formula; symmetry; case; functional; remark; result; expt.
ordered Cd0.5Hg0.5Te; P3m1; -; PBEsol; -; calculated energy gap 0.00 eV; -
B1 strontium selenide; -; -; GW (G0W0@PBE); -; calculated energy gap 3.47 eV; band gap = 3.81 eV (NaCl structure, 2 K, indirect, X-Gamma)
Rh2CuAl; Pmm2; -; PBEsol; -; intrinsic resistivity at 300 K 10.2 μΩ-cm; -
CaF2-type PtGa2; -; -; PBEsol; -; "stiffness matrix element C44 29.03 GPa; Hill-averaged Poisson ratio 0.418; isotropic aggregate VP 3.879 km s⁻¹; transverse acoustic velocity vT in polycrystalline form 1.455 km s⁻¹; θD^el 190.2 K"; -
wurtzite silicon carbide; -; +1.2% uniaxial strain along [0001]; PET-MAD-S 1.6 (machine-learned potential); -; "strain energy Es 2.234 meV/atom; uniaxial stress (+ tensile, − compressive) 5.741 GPa"; -
perovskite KMgF3; Pm-3m; -; PBEsol; -; "Hill-averaged Poisson ratio 0.234; isotropic aggregate VP 6.559 km s⁻¹; transverse acoustic velocity vT in polycrystalline form 3.863 km s⁻¹; θD^el 546.5 K"; Poisson's ratio = 0.233 (cubic perovskite, 293 K, Hill average of single-crystal elastic constants, ultrasonic pulse), longitudinal speed of sound = 6.669 km/s (cubic perovskite, 293 K, Hill average of single-crystal elastic constants, ultrasonic pulse), transverse speed of sound = 3.934 km/s (cubic perovskite, 293 K, Hill average of single-crystal elastic constants, ultrasonic pulse), Debye temperature = 556.5 K (cubic perovskite, 293 K, from elastic constants, from room-temperature elastic constants, Hill average, ultrasonic pulse)
2H-silver gallium oxide; P6_3/mmc; -; PET-MAD-S 1.6 (machine-learned potential); -; mean atomic volume 12.0 Å³/atom; AgGaO2 (Pna21): volume = 13.59 Å³/atom (293 K, diffraction)
NbCu; P6_3/mmc; -; MACE-MPA-0 (machine-learned potential); -; frequency of the lowest Γ-point optical mode (negative values denote imaginary frequencies) 96.99 cm-1; -
VTaCN; P-6m2; -; PBEsol; -; mean atomic volume 11.4 Å³/atom; -
TaNb2CN2; P3m1; -; PET-MAD-S 1.6 (machine-learned potential); -; mean atomic volume 11.1 Å³/atom; -
antifluorite Na2S; Fm-3m; -2% biaxial strain in the (001) plane; rVV10; -; "strain energy Es 4.242 meV/atom; mean in-plane normal stress in the tension-positive convention -1.296 GPa"; -
LaB6 (lanthanum hexaboride); Pm-3m; +2% uniaxial strain along [001]; PBE; -; D(E) averaged from about 0.2 eV below to about 0.2 eV above EF 0.121 states/eV per atom; -
ordered Ba0.25Sr0.75Cl2; Pm-3m; -; PBEsol; -; signed birefringence (nε − nω) 0.000; -
BeZnS2; P3m1; -; PBEsol; doubtful; signed birefringence (nε − nω) 0.064; -
B1 lanthanum phosphide; -; at 2 GPa; PBEsol; -; B0 86 GPa; LaP (Fm-3m) at ambient pressure: bulk modulus = 67 GPa
ScGaPAs; P3m1; -; PBEsol; -; mean atomic volume 24.2 Å³/atom; -
LiHgN; F-43m; -; PET-OMAD-S (machine-learned potential); -; mean atomic volume 13.2 Å³/atom; -
zinc-blende boron phosphide; F-43m; +1.6% uniaxial strain along [001]; GFN1-xTB (tight binding); -; effective mass of electrons 0.53 m_e; unstrained BP (zincblende, F-43m): electron mass = 0.67 m_e (300 K)
ZrWN; P3m1; -; MACE-MPA-0 (machine-learned potential); -; frequency of the lowest Γ-point optical mode (negative values denote imaginary frequencies) 83.60 cm-1; -
inverse perovskite Sc3AlC; -; -; SevenNet-l3i5 (machine-learned potential); -; E_form -0.64 eV per atom; -
body-centered cubic tantalum; -; -; PET-OMAD-S (machine-learned potential); -; mean atomic volume 17.7 Å³/atom; volume = 18.06 Å³/atom (diffraction)
ordered Cd0.5Zn0.5Se; R3m; -; PBEsol; -; "shear modulus (VRH average) 20.25 GPa; isotropic Young's modulus in the Voigt–Reuss–Hill (VRH) scheme 54.28 GPa; stiffness matrix element C11 86.03 GPa; stiffness matrix element C12 40.89 GPa; stiffness matrix element C13 38.62 GPa"; -
LiRuAl2; Fm-3m; on the lattice of LiRuGa2; PBEsol; -; "D(E) averaged from about 0.2 eV below to about 0.2 eV above EF 0.383 states/eV per atom; ⟨vF⟩ 7.318 10⁵ m/s"; -
Ga2AlP3; P3m1; -; GW (G0W0@PBE); -; calculated Eg (direct) 2.786 eV; -
zinc-blende boron nitride; -; -0.5% biaxial strain in the (111) plane; HSE06@PBE; -; calculated Eg (direct) 10.54 eV; BN (hexagonal (layered), P63/mmc): smallest direct gap = 6.42 eV (film, 300 K, photocurrent excitation spectroscopy)
CoTe (cobalt(II) telluride); P6_3/mmc; -; CHGNet 0.3.0 (machine-learned potential); -; mean atomic volume 17.5 Å³/atom; -
rocksaline MgMoN2; -; at 16 GPa; PBEsol; -; calculated energy gap 0.86 eV; -
MoTiN2; R3m; on the lattice of HfTiN2; PBEsol; -; "D(E) averaged from about 0.2 eV below to about 0.2 eV above EF 0.620 states/eV per atom; ⟨vF⟩ 3.015 10⁵ m/s; Drude ħω_p (rms average over x, y and z) 3.619 eV; intraband plasma energy for polarisation parallel to the basal plane 3.734 eV; Drude plasma frequency for light polarized along c 3.378 eV; directionally averaged resistivity–mean free path product 13.76 10⁻¹⁶ Ω m²"; -
zinc-blende InSb; F-43m; at 6 GPa; PBEsol; -; "shear modulus (VRH average) 20.57 GPa; isotropic Young's modulus in the Voigt–Reuss–Hill (VRH) scheme 56.23 GPa; stiffness matrix element C11 87.19 GPa; stiffness matrix element C12 61.77 GPa; stiffness matrix element C44 28.41 GPa"; "InSb (F-43m) at ambient pressure: shear modulus = 22.1 GPa (isotropic average of measured elastic constants); InSb (ZnS type, F-43m) at ambient pressure: C44 = 30.2 GPa (single crystal, adiabatic); InSb (zincblende, F-43m) at ambient pressure: Young's modulus = 61.9 GPa (isotropic polycrystal average), C11 = 67 GPa (single crystal, 298 K, adiabatic), C12 = 36.45 GPa"
TiTaNbC3; I4mm; -; MS2; doubtful: it includes the strain energy of another functional's geometry; E_form -0.72 eV per atom; -
BGaP2; P-4m2; -; LDA; -; B0 124 GPa; -
layered lithium cobalt oxide; R-3m; +1.2% biaxial strain in the (0001) plane; PBEsol; -; "frequency of the lowest Γ-point optical mode (negative values denote imaginary frequencies) 235.3 cm-1; mean κ_lat (T = 300 K) 24.61 W m⁻¹ K⁻¹; κL (⊥ c, 300 K) 33.37 W m⁻¹ K⁻¹; lattice thermal conductivity κL along c at 300 K 7.090 W m⁻¹ K⁻¹; mean κ_lat of the monoisotopic crystal at T = 300 K 25.01 W m⁻¹ K⁻¹"; unstrained LiCoO2 (R-3m): thermal conductivity = 4 W/(m K) (polycrystal, 280 K, steady-state)